DFT results

compound & symmetry & system & theory & result & lab value \\
\hline
Na3Ag3Sb2 & R-3m & +2% uniaxial strain along [0001], other dimensions held & vdW-DF2 & computed direct gap E$_{g}$,dir 0.774 eV & - \\
In2AlGaB2As6 & P1 & on the lattice of In2AlGaB2P6 & LDA & computed direct gap E$_{g}$,dir 0.491 eV & - \\
trigonal PtSrTeO$_{6}$ & P312, no. 149 & -1.5% equibiaxial strain in (0001) & r2SCAN & computed direct gap E$_{g}$,dir 2.992 eV & - \\
rhombohedral BiYLu$_{2}$O$_{6}$ & R3, no. 146 & - & HSE06 & computed direct gap E$_{g}$,dir 4.290 eV; directionally averaged hole effective mass (harmonic mean) 6.861 m_0 & - \\
tetragonal Zn$_{4}$O$_{3}$S & I-42m, no. 121 & under an applied pressure of 12 GPa & GLLB-SC & computed direct gap E$_{g}$,dir 2.436 eV & - \\
rhombohedral KFrBr$_{2}$ & R-3m, no. 166 & in the FrKCl$_{2}$ lattice & HSE06 & computed direct gap E$_{g}$,dir 5.372 eV & - \\
monoclinic C$_{2}$CdN$_{2}$S$_{2}$ & P2$_{1}$/c, no. 14 & - & OFR2 & computed direct gap E$_{g}$,dir 3.113 eV & - \\
TiSiO4 & Cmmm & - & PBE0 & computed direct gap E$_{g}$,dir 3.430 eV & - \\
rhombohedral GaLaO$_{3}$ & R-3c, no. 167 & under an applied pressure of 5 GPa & MS2 & computed direct gap E$_{g}$,dir 4.335 eV & GaLaO3 (orthorhombic perovskite, Pnma) at ambient pressure: band gap 4.4 eV \\
tetragonal PbCaTe$_{2}$ & P4/mmm, no. 123 & in the CaSnTe$_{2}$ lattice & vdW-DF3-opt2 & computed direct gap E$_{g}$,dir 0.965 eV & - \\
wurtzite MgSe & - & -3% equibiaxial strain in (10-10) & HSE06 & computed direct gap E$_{g}$,dir 3.601 eV; strain energy per atom 10.31 meV atom⁻¹; avg. in-plane stress (+ = tension) -2.070 GPa & unstrained MgSe (zinc blende, F-43m): band gap 4.05 eV (300 K) \\
rhombohedral MgYNS & R-3m, no. 166 & - & rVV10 & computed direct gap E$_{g}$,dir 1.964 eV & - \\
trigonal AlSiCN & P3m1, no. 156 & - & HSE12s & computed direct gap E$_{g}$,dir 5.492 eV & - \\
GaAl2As2Bi & Cm & on the lattice of GaAl2As2Sb & HSE06 & computed direct gap E$_{g}$,dir 1.049 eV & - \\
Mg3BN3 & P4/mmm & - & r²SCAN+rVV10 & computed direct gap E$_{g}$,dir 0.795 eV & - \\
AgLi2LaP2 & P-3m1 & -3% uniaxial strain along [0001] & PBEsol & computed direct gap E$_{g}$,dir 0.268 eV & - \\
monoclinic Zn$_{2}$K$_{3}$CsSe$_{4}$ & Cm, no. 8 & - & LDA & computed direct gap E$_{g}$,dir 2.107 eV & - \\
zinc-blende AlN & - & +2% equibiaxial strain in (001) & HSE06 & computed direct gap E$_{g}$,dir 5.280 eV & AlN (F-43m): smallest direct gap 5.93 eV (film, spectroscopic ellipsometry) \\
BiSbGeO5 & Cm & +2.4% uniaxial strain along [001], other dimensions held & r²SCAN0 & computed direct gap E$_{g}$,dir 4.763 eV; strain energy per atom 3.291 meV atom⁻¹; uniaxial tensile stress (negative in compression) 2.947 GPa & - \\
hexagonal AgBa$_{2}$LiAs$_{2}$ & P-6m2, no. 187 & - & HSE06 & computed direct gap E$_{g}$,dir 1.108 eV; directionally averaged hole effective mass (harmonic mean) 0.154 m_0 & - \\
hexagonal NaCsS & P-6m2, no. 187 & - & HSE06 & computed direct gap E$_{g}$,dir 2.860 eV; directionally averaged hole effective mass (harmonic mean) 0.883 m_0; G$_{H}$ 9.99 GPa; modulus of elasticity (Hill average) 25.61 GPa; C$_{11}$ 40.41 GPa; C$_{12}$ 19.34 GPa & - \\
monoclinic Ga$_{2}$In$_{2}$S$_{5}$Se & C2, no. 5 & uniaxially strained by -1.5% along [100] & HSE06 & computed direct gap E$_{g}$,dir 1.118 eV; strain energy per atom 1.256 meV atom⁻¹; uniaxial tensile stress (negative in compression) -1.326 GPa & - \\
orthorhombic Hg$_{2}$Cd$_{5}$S$_{6}$Se & Imm2, no. 44 & uniaxially strained by -2% along [100] & PBEsol & computed direct gap E$_{g}$,dir 0.177 eV & - \\
orthorhombic PH$_{2}$F$_{3}$ & Cmcm, no. 63 & under an applied pressure of 2 GPa & HSE06+D3 & computed direct gap E$_{g}$,dir 8.465 eV & - \\
monoclinic CaClI & C2/m, no. 12 & under an applied pressure of 2 GPa & EV93 & computed direct gap E$_{g}$,dir 4.472 eV & - \\
tetragonal Cs$_{2}$RbTeH & P4/mmm, no. 123 & - & DD-r²SCANH & computed direct gap E$_{g}$,dir 3.738 eV & - \\
tetragonal SrBaPF & P4/nmm, no. 129 & - & LDA & computed direct gap E$_{g}$,dir 1.432 eV & - \\
tetragonal BaO$_{2}$ & - & +1.5% strain along [110], no Poisson relaxation & HSE06 & computed direct gap E$_{g}$,dir 3.759 eV; strain energy per atom 1.240 meV atom⁻¹; uniaxial tensile stress (negative in compression) 1.967 GPa & - \\
WSTe & R3m & at 4.5 GPa & HSE06+D3(BJ) & computed direct gap E$_{g}$,dir 1.989 eV & - \\
orthorhombic ZnBaO$_{2}$ & Cmcm, no. 63 & - & PBE0-1/3 & computed direct gap E$_{g}$,dir 5.337 eV & - \\
monoclinic Al$_{2}$Au$_{2}$Se$_{3}$S & Pm, no. 6 & - & DSH & computed direct gap E$_{g}$,dir 3.413 eV & - \\
triclinic AuCsSe$_{2}$O$_{8}$ & P-1, no. 2 & - & r2SCAN & computed direct gap E$_{g}$,dir 2.489 eV & - \\